Calculated properties

crystal  symmetry  system  theory  remark  result  lab value
Ge5Si9  R3m  +1.5% biaxial strain in the (10-10) plane  Tersoff (force field)  -  volume 21.4 Å³/atom  -
Cd$_{2}$Mg$_{5}$O$_{7}$  C2/m, No. 12  -  GGA-PBEsol  -  volume 10.5 Å³/atom  -
PX-phase TiPbO$_{3}$  -  biaxially strained by +3% in the (001) plane  GGA-PBE  -  volume 16.0 Å³/atom  unstrained TiPbO3 (I4/m): volume 14.65 Å³/atom (293 K, diffraction)
Ge6Si5C  P3m1  -0.8% biaxial strain in the (11-20) plane  GFN1-xTB (tight binding)  -  density of states within about 0.4 eV of the Fermi level 0.148 states/eV per atom  -
Ni$_{5}$Pd$_{3}$  Pm, No. 6  biaxially strained by -1.2% in the (001) plane  AM05  -  density of states within about 0.2 eV of the Fermi level 1.933 states/eV per atom; spin polarisation near the Fermi level -78.74 %; largest spin moment on one atom 0.751 μB  -
spinel Cr$_{2}$ZnS$_{4}$  Fd$\bar{3}$m, No. 227  -1% [001] uniaxial strain  GGA-PBE  doubtful: the gap is so narrow that the bands may be crossed or inverted  calculated band gap 0.11 eV  -
LaOCl  P4/nmm  on the lattice of YOCl  r²SCAN  without LO-TO splitting  highest zone-center phonon 526 cm-1  -
Sn$_{2}$CdMgO$_{6}$  R3, No. 146  biaxially strained by +2% in the (0001) plane  MACE-MPA-0 (machine-learned potential)  -  volume 12.8 Å³/atom  -
Cd₃SSeTe  Imm2, orthorhombic  -  GGA-PBE  -  volume 30.5 Å³/atom  -
Ga5AlAs6  C222  -  r²SCAN+D3(BJ)  -  hole mass (harmonic mean over directions) 0.118 m_e  -
half-Heusler MgLiAs  -  +1.5% strain along [001], no Poisson relaxation  GGA-PBE  -  static dielectric constant 13.2  -
rock-salt HgTe  -  relaxed from the rocksalt structure  LDA  -  density of states within about 0.4 eV of the Fermi level 0.523 states/eV per atom  -